Simulation summary

r²SCAN gives pyrochlore Ta2Hg2O7 a formation enthalpy of -2.15 eV per atom. PBEsol ΔSCF, scaled to measurement gives monoclinic AcNaN2H2 [Cm] a first 4f-to-5d absorption energy E_abs of Ce(III) of 2.55 eV. r2SCAN+rVV10 predicts that the (015) facet of orthorhombic Ni2CrTh4N7 (nickel chromium thorium nitride) [Immm] has a workfunction of 3.28 eV. r²SCAN gives tetragonal Mg3Ag5 intermetallic [P-4m2] a volume per atom of 17.8 Å³ per atom. r²SCAN predicts that the (100) facet of tetragonal PtCu intermetallic [P4/mmm] has a workfunction of 4.99 eV. r²SCAN gives cubic ZrRu2 intermetallic [Fd-3m] a formation enthalpy of -0.36 eV per atom. r²SCAN gives the H interstitial (H_i) in cubic OsBe5 intermetallic [F-43m] a H–host binding energy for a single guest atom of -0.35 eV, an effective volume of one added hydrogen atom of 3.2 Å³ and a change in total magnetic moment of the cell on adding one H atom of 0.00 Bohr magnetons. r2SCAN+rVV10 predicts that monoclinic HfPbGe4O12 [C2/m] has an elastic shear modulus of 118 GPa and a Young's modulus of 300 GPa. r²SCAN gives rhombohedral SrSnTe2 (strontium tin telluride) [R-3m] a formation enthalpy of -1.10 eV per atom. r2SCAN+rVV10 gives the (10-2) facet of monoclinic CuIrTe4 (copper iridium telluride) [P2/m] a surface energy per unit area of 0.45 J/m^2. r2SCAN+rVV10 predicts that the (0001) facet of trigonal In2Te (indium telluride) [P-3m1] has a surface energy per unit area of 0.46 J/m^2. r²SCAN predicts that L21 Rh2MnHf has a max. atomic moment of 4.10 Bohr magnetons, a saturation magnetisation μ_0M_s of 0.91 T, an absolute DOS spin polarization at EF of 7 % and a magnetic energy difference ΔE = E_other − EFM (lowest-energy other order) of 81 meV per magnetic atom.